DFT results

compound	space group	method	remark	theoretical VBM–CBM gap [eV]	lab value
AgMg2GaSe4	I-42m	HSE06	-	2.53	-
BaZr(BO3)2	R-3	HSE06	-	6.06	-
BaCdOSe	P63mc	r2SCAN	-	2.11	-
ZnAl4As4Se	R3m	DD-RSH-CAM with spin-orbit coupling	-	2.21	-
Zr6PtSb2	P-62m	r2SCAN	-	0.00	-
ordered Ga0.75Al0.25N	Pm	HSE06	-	3.72	Ga0.75Al0.25N (alloy, P63mc): band gap 3.95 eV (film, 106 nm, 300 K, spectroscopic ellipsometry)
KCu2TaSe4	Ama2	HSE06	-	2.49	-
Ag2InGaTe2Se2	C2	HSE06	-	1.12	-
LiGe2N3	Cmc21	HSE06	-	4.38	band gap 4.16 eV
Cu2SiS3	P21/c	r2SCAN	-	1.62	Cu2SiS3 (phase not stated): band gap 2.56 eV
Ho2CTe	P63/mmc	HSE06	4f levels left out	0.00	-
MgGa2SnN4	I-42m	G0W0 with spin-orbit coupling	-	2.62	-
HgSO4	F-43m	HSE06	-	3.63	HgSO4 (Pmn21): band gap 4.13 eV (298 K, UV-Vis-NIR transmittance)
full-Heusler Li2TlBi	-	HSE06	-	0.00	-
As2Te2Se	P21/c	HSE06	-	1.70	As2Te2Se (amorphous): optical gap 0.83 eV (298 K, photon energy where absorption coefficient is about 8 cm-1, optical transmission)
Sc7Tl3	Immm	r2SCAN	-	0.00	-